DFT results

Calculations on rock salt zirconium monoarsenide with DFT-PBEsol (remark: without LO-TO splitting) yield a highest optical phonon frequency at Γ of 241 1/cm.

Calculations on Pb₂C (#74) with DFT (LDA) yield a DOS within ~0.2 eV of EF of 0.411 states/eV per atom.

With DFT-PBE, we obtain for W3Ag (P2/m) a shortest W nearest-neighbour distance of 2.701 Å and a d_max from W to its first coordination shell of 3.366 Å.

With PET-OMat-S (machine-learned potential), we obtain for NiCdGe₈ (#21) a ΔEf of 0.15 eV per atom.

With PET-OMat-S+D3(BJ) (machine-learned potential), we obtain for HgSnS₃ (#148) a K0 of 46 GPa.

Calculations on layered LiTiO2 (R-3m) with SevenNet-0 (machine-learned potential) yield a volume per atom of 9.2 Å^3/atom.

With DFT-PBEsol, we obtain for BaSr₂Nb₃O₉ (#123) ((001)-plane biaxial strain: -0.75%) a volume per atom of 13.0 Å^3/atom.

Calculations on defect chalcopyrite zinc aluminum selenide (-3% axial strain along [001] at fixed cross-section) with HSE06@PBE yield a calculated minimum direct band gap of 3.095 eV. Experiment gives unstrained ZnAl2Se4 (I-4) a band gap of 3.52 eV (13 K, optical energy gap).

With DFT-PBEsol, we obtain for yttrium niobate (#119) (under an applied pressure of 12 GPa) a (V − V0)/V0 of -6.383 %.

With DFT-PBEsol, we obtain for AuMnSb (#119) a ρ of 9.785 g/cc, an average distance from each atom to its closest neighbor of 2.741 Å, an a-axis length of 4.509 Å, a unit-cell parameter c of 6.239 Å and a ⟨d⟩ from the Au site to its 8 NNs of 2.741 Å.

With DFT (LDA), we obtain for a free-standing 2D crystal of Sn₂SiGeSe₈ (biaxially strained in plane by +2.4%) an electron affinity χ of 5.84 eV.

With PET-OMat-S (machine-learned potential), we obtain for TiCrP (#189) a ΔEf of -0.97 eV per atom.

Calculations on LiNiSSe (P3m1) with PET-OMat-S (machine-learned potential) yield an isotropic shear modulus μ (Hill approximation) of 30.87 GPa, a VRH Young's modulus of 79.10 GPa, a Γ-point frequency of the computational cell's topmost phonon branch of 335.2 1/cm, a Poisson's ratio (Hill) of 0.281, a longitudinal sound velocity vl (polycrystalline) of 4.649 km s⁻¹ and an aggregate shear-wave velocity VS of 2.564 km s⁻¹.

Calculations on cobalt(II,III) oxide (#227) (under uniaxial strain of -0.75% in the [001] direction) with PET-MAD-S 1.6 (machine-learned potential) yield a volume per atom of 9.0 Å^3/atom. In the lab, unstrained Co3O4 (Fd-3m) shows a volume of 9.43 Å³/atom (296 K, diffraction).

Calculations on InGaTe2 (P-6m2) with r2SCAN+D3(BJ) (remark: doubtful: it includes the strain energy of another functional's geometry) yield a ΔEf of -0.42 eV per atom.

With DFT-PBEsol, we obtain for Ta₃Ti₂V₂C₇ (#166) ((11-20)-plane biaxial strain: +0.75%) a volume per atom of 10.2 Å^3/atom.